First-principles data

[r²SCAN] rhombohedral sodium bismuth tetrafluoride(11-20) surface (R-3m), 6.0-Å-thick slab: surface energy = 0.38 J/m²
[GGA-PBEsol] trigonal MgZn2S2Se (P3m1), +1.5% biaxial strain in the (0001) plane, indexed on the ordered cell: calculated widest DOS gap near the Fermi level EF = 1.456 eV, calculated energy gap between occupied and unoccupied states = 1.456 eV
[optB86b-vdW] monoclinic W2MoSi6 (C2/m) (remark: doubtful): mean density of states in a window of roughly ±0.2 eV centred on EF = 0.086 states/eV per atom
[GGA-PBE] hexagonal ordered Ta0.4Nb0.6N (P-6m2), neutral point defect B_{i}, 40-atom supercell: mean density of states in a window of roughly ±0.4 eV centred on EF = 0.170 states/eV per atom
[GGA-PBE] Zr2CSn MAX phase: mean density of states in a window of roughly ±0.4 eV centred on EF = 0.396 states/eV per atom
[PBE+D3(BJ)] rhombohedral SnZnSe2 (R3m), sheet, 2 ML: energy of cleavage = 0.40 J/m²
[GGA-PBEsol] Al10Sb5PAs4 (P1), neutral Al interstitial, 40-atom cell: calculated widest DOS gap near the Fermi level EF = 0.450 eV, calculated energy gap between occupied and unoccupied states = 0.000 eV
[PET-OMat-S+D3(BJ) (machine-learned potential)] ε-gallium monoselenide, sheet, 4 ML: energy of cleavage = 0.30 J/m²
[PBE+D3(BJ)] monoclinic NbW3S8 (Cm): ΔHf = -1.00 eV/atom
[GGA-PBE] Cr (Im-3m) (remark: doubtful): mean atomic volume = 11.5 Å3/atom; vs lab value: volume 11.99 Å³/atom (diffraction)
[GGA-PBE] triclinic TaReSi4 (P-1): mean atomic volume = 13.9 Å3/atom
[SevenNet-l3i5+D3(BJ) (machine-learned potential)] Bi2Te2S (R3m), sheet, 1 layer: energy of cleavage = 0.44 J/m²